Au1 Cu1 Hg1 I4 (No. 16); DFT-PBEsol; theoretical energy gap 0.64 eV
S4 Ta1 W1, two-dimensional (2D) nanosheet; vdW-DF-cx; theoretical energy gap 0.00 eV
C2 N3 Nb2 W3 (No. 187), +2% biaxial strain in the (0001) plane; DFT-PBE; theoretical energy gap 0.00 eV
TiSnS4 (I-4), -3% uniaxial strain along [001]; DFT-PBEsol; theoretical energy gap 0.79 eV
Nb3 O8 Ti1 (No. 71), at 8 GPa; DFT-r2SCAN; theoretical energy gap 0.00 eV
ordered In₀.₂Ga₀.₄Al₀.₄As (No. 119); revPBE; theoretical energy gap 0.35 eV
ordered Zr₀.₂₅Ti₀.₇₅O₂ (No. 47); DFT-HSE06; theoretical energy gap 3.25 eV
tungsten trisulphide (No. 113), at 2 GPa; optB88-vdW; theoretical energy gap 0.40 eV
TaNb3Co8 (P3m1), spins ferromagnetic; DFT-r2SCAN; theoretical energy gap 0.00 eV
ordered In₀.₅Ga₀.₅AlO₃ (No. 155), R32 order with 100% unlike pairs; HSE06@PBE; theoretical energy gap 4.63 eV
ordered Ge₀.₅Si₀.₅ZrO₄ (No. 44); DFT (LDA); theoretical energy gap 1.78 eV
Al1 In1 N6 Sc4 (No. 12); DFT-PBEsol; theoretical energy gap 0.87 eV
Co1 Cu1 Nb6 (No. 200); WC; theoretical energy gap 0.00 eV
cubic SnTiO₃; B3LYP; theoretical energy gap 2.39 eV; vs experiment: SnTiO3 (R-3): band gap = 1.82 eV (powder, diffuse reflectance)
Al3 As5 In3 P1 (No. 156); DFT-r2SCAN; theoretical energy gap 1.16 eV
ordered AlSe₀.₅S₀.₅ (No. 164), on the lattice of Ga2SeS; HSE06+D3(BJ)-ATM; theoretical energy gap 1.73 eV